[r2SCAN] Cu6PbWSe8 (F-43m): energy of formation = -0.34 eV/atom
[LDA] WTe3 (Cmcm): volume = 24.3 Å³/atom
[HSE06] Al3Ga4P2As5 (Imm2), at 3 GPa: longest distance from P to its first shell of neighbours = 2.366 Å, change in volume = -3.438 %
[PBEsol] AlZn2Y (P63/mmc): bulk modulus = 80 GPa
[WC] InKCs2Cl4 (Cm): volume = 36.7 Å³/atom
[HSE06] AuMgP (P63/mmc), at 8 GPa: calculated band gap = 0.00 eV
[TASK] calcium zirconium selenide (Pnma): calculated band gap = 1.06 eV
[PET-MAD-S 1.6+D3(BJ) (machine-learned potential)] Al7NP6 (I-4m2): bulk modulus = 92 GPa
[PBEsol+D3] parawollastonite-type cadmium metasilicate, -2% uniaxial strain along [010]: calculated band gap = 2.68 eV; vs lab value: unstrained CdSiO3 (P21/c): band gap = 5.1 eV (powder, 10 K, synchrotron UV-VUV luminescence excitation edge)
[PBEsol] Zn10PdNi (Imm2), +0.75% uniaxial strain along [010]: density of states within about 0.4 eV of the Fermi level = 0.284 states/eV per atom, energy relative to the unstrained cell = 0.399 meV/atom, uniaxial stress, positive in tension = 1.098 GPa
[PET-MAD-S 1.6+D3(BJ) (machine-learned potential)] CsCuSe (Cmcm): shear modulus (Hill average) = 7.01 GPa, Young's modulus (Hill average) = 18.42 GPa, Poisson's ratio (Hill average) = 0.314, longitudinal speed of sound in a polycrystal = 2.457 km/s, transverse speed of sound in a polycrystal = 1.280 km/s, elastic Debye temperature = 129.6 K
[PET-OMat-S (machine-learned potential)] Fe2MnSi (Pm-3m) (remark: not the ground state): volume = 10.8 Å³/atom; vs lab value: Fe2MnSi (Fm-3m): volume = 10.92 Å³/atom (diffraction)
[SevenNet-0 (machine-learned potential)] Ir4CuAl3 (Pmmm) (remark: without LO-TO splitting): top optical phonon = 321 cm-1
[HSE06] Ag9Li (Pmmm): volume = 17.5 Å³/atom
[PET-MAD-S 1.6 (machine-learned potential)] HfBaSe3 (I4/mcm): shear modulus (Hill average) = 31.06 GPa, Young's modulus (Hill average) = 80.28 GPa, elastic constant C11 = 97.76 GPa, elastic constant C12 = 41.84 GPa, elastic constant C13 = 44.08 GPa, elastic constant C33 = 128.9 GPa
[HSE06] CdCrO6I (P-31c), spins ferromagnetic: net moment = 0.33 μB/atom